| Formula | Symmetry | Case | Theory | Volume per atom [Å3/atom] | expt. |
|---|---|---|---|---|---|
| TiSiC2 | P6_3mc, No. 186 | - | DFT-LDA | 11.4 | - |
| Ge2ZrSiO6 | Pmm2, No. 25 | - | r2SCAN meta-GGA | 12.4 | - |
| Li2BaTa2O7 | I4/mmm, No. 139 | - | PET-OMat-S (machine-learned potential) | 12.5 | - |
| NbN | P63mc | - | DFT (PBE) | 13.2 | NbN (Fm-3m): volume 10.52 Å³/atom (diffraction) |
| Hf3NbS8 | P2/m, No. 10 | +3% [010] uniaxial strain | PBE+D3(BJ) | 21.0 | - |
| ScZnAlO4 | R3m, No. 160 | (0001) in-plane biaxial strain of -0.75% | PET-OMat-S (machine-learned potential) | 11.0 | - |
| K2NaGaCl6 | Fm-3m, No. 225 | - | SevenNet-0 (machine-learned potential) | 27.0 | - |
| ZrRuGe2Si2 | C2, No. 5 | -3% [010] uniaxial strain | DFT (PBE) | 15.6 | - |
| Cr2Te3 | R-3 | +1% biaxial strain in the (11-20) plane | MACE-MPA-0 (machine-learned potential) | 26.1 | unstrained Cr2Te3 (P-31c): volume 24.27 Å³/atom (diffraction) |
| C5SiN8 | I-4, No. 82 | - | PET-OMat-S (machine-learned potential) | 6.5 | - |
| RhMnS4 | P2_1/c, No. 14 | - | DFT-LDA | 13.7 | - |
| ordered CdS0.25Se0.25Te0.5 | P3m1, No. 156 | - | DFT (PBE) | 32.2 | - |
| Pt8GeSi7 | Pm | - | SevenNet-l3i5 (machine-learned potential) | 15.6 | - |
| La2FeO4 | Cmce, No. 64 | - | PBE+U | 14.5 | - |
| spinel CdIn2O4 | Fd-3m, No. 227 | - | optB88-vdW | 14.3 | volume 13.75 Å³/atom (diffraction) |
| T′-La2CuO4 | I4/mmm, No. 139 | - | DFT (PBEsol) | 14.0 | La2CuO4 (Cmce): volume 13.58 Å³/atom (diffraction) |
| ordered AlSb0.75P0.25 | P-43m, No. 215 | +3% [111] uniaxial strain | DFT (PBEsol) | 27.3 | - |
| HgF2 | P4_2/mnm, No. 136 | - | PET-MAD-S 1.6+D3(BJ) (machine-learned potential) | 16.6 | HgF2 (Fm-3m): volume 14.17 Å³/atom (diffraction) |
| fluorite-type LuH2 | Fm-3m, No. 225 | (001) in-plane biaxial strain of -2% | PBEsol+D3(BJ) | 9.6 | unstrained LuH2 (Fm-3m): volume 10.62 Å³/atom (diffraction) |
| ordered Hf0.5Ti0.5CO4 | I-4m2, No. 119 | 1.5 GPa | PET-OMAD-S (machine-learned potential) | 8.7 | - |
| ordered Ge0.9Si0.1 | Imm2, No. 44 | - | GFN1-xTB (tight binding) | 24.1 | - |
| wurtzite CuCl | - | - | PET-OMat-S+D3(BJ) (machine-learned potential) | 18.8 | volume 21.25 Å³/atom (diffraction) |
| B11 TiAg | - | (001) in-plane biaxial strain of +0.75% | PW91 | 17.5 | unstrained TiAg (P4/mmm): volume 17.17 Å³/atom (diffraction) |
| ordered In0.25Ga0.75Te0.25Se0.75 | P3m1, No. 156 | - | PBE+D3(BJ) | 27.1 | - |
| YReOs2Si2 | Cmmm | at 3 GPa | DFT (PBE) | 16.3 | - |
| ordered Sn0.5Ge0.5Se | Pmc2_1, No. 26 | - | rev-vdW-DF2 | 25.3 | - |
| Y3Sc4N7 | C2/m, No. 12 | (001) in-plane biaxial strain of -3.6% | DFT (PBE) | 12.3 | - |
| TiO2 | Fd-3m | -0.8% uniaxial strain along [001] | GFN1-xTB (tight binding) | 21.2 | unstrained TiO2 (P42/mnm): volume 10.41 Å³/atom (diffraction) |
| GeSi2O6 | C222, No. 21 | (001) in-plane biaxial strain of -1.2% | CHGNet 0.3.0 (machine-learned potential) | 14.8 | - |
| Ti2MoN3 | I4/mmm, No. 139 | 8 GPa | PET-MAD-S 1.6 (machine-learned potential) | 9.4 | - |
| ordered In0.25Ga0.75N | Amm2, No. 38 | (010) in-plane biaxial strain of -0.5% | GFN1-xTB (tight binding) | 13.8 | - |
| In2GaP2As | P3m1, No. 156 | - | MACE-MPA-0 (machine-learned potential) | 25.7 | - |